Computed values

r2SCAN meta-GGA gives LiCuAl2Si [P3m1] a density ρ of 3.19 g/cm^3, an energy above the convex hull of competing phases of 255 meV atom⁻¹, a cohesion energy of 3.46 eV per atom and a DOS at the Fermi level of 0.27 per eV per atom.

r2SCAN meta-GGA gives YZrN2 [No. 141] a spectral width of the transparent region above the lowest plasmon frequency of 0.43 eV, an energy width of the hyperbolic regime of 0.00 eV, a chroma √(a*² + b*²) of 67, a L* of 72, an a* (redness/greenness) of 34 and a color coordinate b* of 58.

r2SCAN+rVV10 gives TeI2 [No. 12] a volume of 39 A^3/atom.

r2SCAN+rVV10 predicts that CaAl2O(BO3)2 [No. 155] has a net magnetic moment μ of 0.0 μB/atom.

r2SCAN meta-GGA predicts that NaHf3P4 [R-3m] has an energy above the convex hull of competing phases of 21 meV atom⁻¹ and a DOS at the Fermi level of 0.23 per eV per atom.

HSE06+D3 predicts that Sn2SeBr2 [No. 166] has a ΔEf of -0.6 eV per atom.

r2SCAN+U predicts that Li2Ni2TiO5 [No. 12] has a maximum local magnetic moment of 1.67 Bohr magnetons, a net magnetization of 0.00 T and an energy of the lowest non-ferromagnetic order relative to the ferromagnetic state of -2 meV per magnetic atom.

HSE06 hybrid DFT predicts that CuNbO3 [No. 161] has a theoretical energy band gap of 1.8 eV. Experimentally, CuNbO3 (monoclinic, C2/m) has a band gap of 2.0 eV.

HSE06 hybrid DFT gives NaLiPb2F6 [No. 146] a theoretical smallest direct gap of 5.80 eV.

r2SCAN+rVV10 gives ScGe2AsI2 [No. 156] a ΔEf of -0.7 eV per atom.

r2SCAN with independent particles and HSE06's gap, where absorption reaches 1 per μm predicts that CuWO2(AsO4) [No. 62] (remark: by direct transitions alone, 0.11 eV above the indirect gap) has a photon energy at α = 1 × 10⁴ cm⁻¹ of 2.80 eV.

HSE06 hybrid DFT predicts that B3 AlSb has a theoretical energy band gap of 1.8 eV. In experiments on it, the band gap is 1.6 eV (300 K).

r2SCAN meta-GGA predicts that SrCO3 [Ama2] has a density ρ of 3.50 g/cm^3 and a cohesion energy of 5.97 eV per atom. As measured, SrCO3 (strontianite, Pnma) has a density of 3.78 g/cm³ (given as specific gravity).

r2SCAN+rVV10 gives rhombohedral CsGeCl3 [No. 160] a net magnetic moment μ of 0.0 μB/atom.

DFT (PBEsol) predicts that BaPd2Al2 [No. 139] has a net magnetic moment μ of 0.0 μB/atom.

r2SCAN+rVV10 gives scacchite (MnCl2) [No. 166] a density ρ of 3.10 g/cm^3, an energy above the convex hull of competing phases of -411 meV atom⁻¹ and a cohesion energy of 3.70 eV per atom. In experiments on it, the density is 3.04 g/cm³ (scacchite, calculated from measured cell, X-ray density) and the cohesive energy is 3.5 eV per atom (heats of formation).

r2SCAN meta-GGA predicts that Cs3Na2TaO5 [Cc] has a volume of 21 A^3/atom.

phonons alone in PBEsol, at 300 K gives GaHf2SbTe2 [No. 115] an electron MFP at 300 K of 19.5 nm.

PBEsol, from the Fermi surface gives KYNi3As3O [No. 129] an average unscreened plasma frequency of 4.23 eV.

r2SCAN meta-GGA predicts that the (10-10) surface of BeTe [P63mc] has a specific surface energy of 0.5 J/m2.

DD-r2SCANH gives CaC4O4 [No. 12] a theoretical energy band gap of 5.4 eV.

r2SCAN meta-GGA gives LiGaF4 [No. 14] a rigidity modulus of 41.6 GPa and a Young's modulus of 104 GPa.

r2SCAN meta-GGA predicts that LiSrBr3 [P63/mmc] has a ΔEf of -2.1 eV per atom.

r2SCAN meta-GGA gives Na3SbO4 [P2/c] a volume of 12 A^3/atom. When it is measured, the volume is 12.21 Å³/atom (diffraction).

r2SCAN meta-GGA predicts that ZrTi2O [Cmmm] has a density ρ of 5.67 g/cm^3, an energy above the convex hull of competing phases of -41 meV atom⁻¹ and a DOS at the Fermi level of 0.56 per eV per atom.

HSE06 hybrid DFT predicts that AgInSiS4 [No. 82] has a theoretical smallest direct gap of 3.25 eV.

PBE0 predicts that GaAsO3 [P63mc] has a bandgap calculated with the PBE0 hybrid functional of 5.76 eV.

r2SCAN+rVV10 predicts that RaZnSbP [No. 129] has a flat-surface solar absorptance of 53 %, a plasmonic figure of merit −ε′/ε″ at 633 nm of 0.00 and a spectral reflectance at 633 nm of 35 %.

r2SCAN meta-GGA gives Na2Li2Cu4S5 [R-3m] (wavelength: 800, thickness: 10) an a* (redness/greenness) of 25, a color coordinate b* of -4, a chroma √(a*² + b*²) of 25, a flat-surface solar absorptance of 59 %, a light transmittance τv of a layer of thickness 10 nm under daylight illumination of 94 % and an energy width of the hyperbolic regime of 1.43 eV.

r2SCAN meta-GGA gives HgZn3Se4 [No. 215] a dimensionless Fröhlich parameter α (electrons) of 0.41, an electron Fröhlich polaron binding energy E_pol of 8.8 meV, a Fröhlich αh of 1.15, a Fröhlich polaron binding energy for holes of 25.2 meV, an average LO phonon energy of 22 meV and an ε∞ (polaron model input) of 7.47.

r2SCAN+rVV10 gives CsAuO [Cmcm] a density ρ of 6.57 g/cm^3 and a cohesion energy of 3.38 eV per atom. Measurements on CsAuO (tetragonal, KAgO type, I-4) find a density of 7.21 g/cm³ (X-ray).

r2SCAN meta-GGA gives fluorite-type CuAl2 [No. 225] a 300 K resistivity of 8-nm-wide square nanowires calculated with the r²SCAN functional of 12.6 uOhm cm.